{"formula": "MgGeAs2O8", "sg": "C2/m", "xc": "HSE06+BSE", "binding energy of the lowest direct exciton [eV]": 0.555, "energy of the lowest bright exciton [eV]": 3.418, "refractive index at 589 nm with excitons": 1.866}
{"formula": "Mg3PtCu2", "sg": "P4/mmm", "xc": "DFT-PBEsol", "resistivity times mean free path, ρλ (along c) [10⁻¹⁶ Ω m²]": 11.21}
{"formula": "BaZnAuGa2", "sg": "Imm2", "xc": "DFT-PBEsol", "volume [Å³ per atom]": 21.7}
{"formula": "PdAuAgIn", "sg": "Pmmm", "xc": "DFT (r2SCAN)", "formation energy [eV per atom]": -0.30}
{"formula": "Zr2AuAg", "sg": "Cmmm", "xc": "HSE03", "lowest optical phonon at the zone centre (negative if imaginary) [cm⁻¹]": 77.75}
{"formula": "KLuO2", "sg": "R3m", "xc": "PET-OMat-S (machine-learned potential)", "elastic constant C44 [GPa]": 13.37, "Poisson's ratio (Hill average)": 0.295}
{"formula": "LiLaSe2", "sg": "R-3m", "xc": "DFT-PBEsol", "hole mass (harmonic mean over directions) [m_e]": 0.770, "shear modulus (Hill average) [GPa]": 21.03, "Young's modulus (Hill average) [GPa]": 53.87, "elastic constant C11 [GPa]": 82.76, "elastic constant C12 [GPa]": 29.87}
{"formula": "AlBiTe2", "sg": "C2/c", "xc": "DFT (r2SCAN)", "density of states within about 0.4 eV of the Fermi level [states/eV per atom]": 0.328, "highest zone-centre vibration of the computed cell [cm⁻¹]": 302.5}
{"formula": "Al4AsSb3", "sg": "Amm2", "xc": "DFT (r2SCAN)", "formation energy [eV per atom]": -0.32}
{"formula": "CuAu-type copper indium sulfide", "case": "-0.5% biaxial strain in the (001) plane", "observed": "unstrained CuInS2 (I-42d): highest zone-centre phonon = 328 cm⁻¹ (infrared spectroscopy)", "xc": "DFT-PBEsol", "remark": "without LO-TO splitting", "highest zone-center phonon frequency [cm⁻¹]": 306}
{"formula": "geikielite (magnesium metatitanate)", "observed": "volume = 10.25 Å³/atom (diffraction)", "xc": "rigid-ion Morse (force field)", "volume [Å³ per atom]": 10.6}
{"formula": "MoRhAl", "sg": "Imm2", "case": "on the lattice of MoRhCu", "xc": "DFT (r2SCAN)", "calculated band gap [eV]": 0.00}
{"formula": "V3MoRu2", "sg": "P4/mmm", "xc": "DFT (r2SCAN)", "volume [Å³ per atom]": 13.7}
{"formula": "C2SiGe3", "sg": "Cm", "xc": "PET-OMAD-S (machine-learned potential)", "elastic Debye temperature [K]": 476.1}
{"formula": "Fr2MnI6", "sg": "Fm-3m", "xc": "HISS", "volume [Å³ per atom]": 45.1}
{"formula": "Zr2Se", "sg": "P-3m1", "xc": "HSE12s", "lowest optical phonon at the zone centre (negative if imaginary) [cm⁻¹]": 137.7}
{"formula": "Ta3WMo2", "sg": "P4/mmm", "xc": "HISS+SOC", "volume [Å³ per atom]": 16.6}
{"formula": "RuPt", "sg": "P4/mmm", "case": "+1.8% shear strain between [100] and [001]", "xc": "vdW-DF3-opt2", "calculated band gap [eV]": 0.00}
{"formula": "LiZrSe2", "sg": "P-3m1", "xc": "DFT (r2SCAN)", "density of states within about 0.2 eV of the Fermi level [states/eV per atom]": 0.401, "mean Fermi velocity [10⁵ m/s]": 5.238, "Drude plasma energy (mean over directions) [eV]": 4.024, "Drude plasma energy (in the basal plane) [eV]": 4.780, "Drude plasma energy (along c) [eV]": 1.698, "resistivity times mean free path, ρλ (mean over directions) [10⁻¹⁶ Ω m²]": 17.64}
{"formula": "HgCd5S3Se3", "sg": "P3m1", "xc": "PET-OMat-S+D3(BJ) (machine-learned potential)", "shear modulus (Hill average) [GPa]": 14.55, "Young's modulus (Hill average) [GPa]": 40.01, "elastic constant C11 [GPa]": 77.64, "elastic constant C12 [GPa]": 42.94, "elastic constant C13 [GPa]": 38.54, "elastic constant C33 [GPa]": 83.44}
{"formula": "InVSe2", "sg": "P-6m2", "xc": "DFT-PBEsol", "density of states within about 0.2 eV of the Fermi level [states/eV per atom]": 0.509, "mean Fermi velocity [10⁵ m/s]": 3.582, "shear modulus (Hill average) [GPa]": 26.81, "Young's modulus (Hill average) [GPa]": 69.52, "elastic constant C11 [GPa]": 125.4, "elastic constant C12 [GPa]": 41.04}
{"formula": "boron nitride (BN)", "sg": "P-6m2", "observed": "BN (hexagonal, P63/mmc): highest zone-centre phonon = 1370 cm⁻¹ (Lorentz oscillator parameters from literature infrared data)", "xc": "rVV10", "remark": "without LO-TO splitting", "highest zone-center phonon frequency [cm⁻¹]": 1329}
{"formula": "Rb2CaBrClI2", "sg": "Immm", "xc": "DFT (r2SCAN)", "hole mass (harmonic mean over directions) [m_e]": 1.445, "highest zone-centre vibration of the computed cell [cm⁻¹]": 282.0}
{"formula": "Sn3Se4Te2", "sg": "P3m1", "case": "at 3 GPa", "xc": "rVV10", "remark": "doubtful: it relaxed to a cell whose proportions differ from the given one's by over 8%; without LO-TO splitting", "highest zone-center phonon frequency [cm⁻¹]": 185}